{"compound": "PtNbTa", "space_group": "#69", "method": "HSE12s+SOC", "N(E) within ~0.2 eV of E_F [states/eV per atom]": 0.590}
{"compound": "RbKTl2Br4", "space_group": "P2/m", "method": "PET-MAD-S 1.6 (machine-learned potential)", "shear modulus (VRH average) [GPa]": 6.92, "Young's modulus (Voigt–Reuss–Hill average) [GPa]": 18.15, "frequency of the highest optical mode at Γ in the computed cell [cm⁻¹]": 117.0, "ν_H": 0.312, "polycrystalline longitudinal sound velocity [km s⁻¹]": 2.337, "speed of sound (shear waves, polycrystal) [km s⁻¹]": 1.222}
{"compound": "AuCu₂Pt₆La₃", "space_group": "#12", "method": "DFT (r2SCAN)", "remark": "doubtful: the cell and its end members may not have kept one structure", "mixing energy relative to LaPt₂Au and LaPt₂Cu in the P4/mmm structure [meV atom⁻¹]": 3.143}
{"compound": "GaInS₃", "space_group": "#36", "system": "+0.75% biaxial strain in the (010) plane", "method": "HSE06+D3", "calculated bandgap energy [eV]": 2.76, "measured": "unstrained GaInS3 (P61): band gap = 2.73 eV (imaging spectroscopic ellipsometry)"}
{"compound": "AlTiHf₂C₄", "space_group": "#47", "method": "AM05", "ΔH_f [eV per atom]": -0.46}
{"compound": "BaPtBiO6", "space_group": "P312", "system": "-0.5% uniaxial strain along [11-20]", "method": "DFT (r2SCAN)", "cell parameter a [Å]": 5.451, "unit-cell edge length c [Å]": 5.769, "ρ_calc [g/cm³]": 7.159, "mean nearest-neighbour (NN) spacing [Å]": 2.068, "smallest first-neighbour distance of barium [Å]": 2.682, "distance from Ba to its farthest first-shell neighbor [Å]": 2.687}
{"compound": "Al₄InSb₃As₂", "space_group": "#160", "method": "r2SCAN+SOC", "electron effective mass m* [m_0]": 0.13}
{"compound": "Co₂SbAsS₂", "space_group": "#4", "system": "+2% uniaxial strain along [001]", "method": "r2SCAN+rVV10", "calculated smallest direct gap [eV]": 0.991}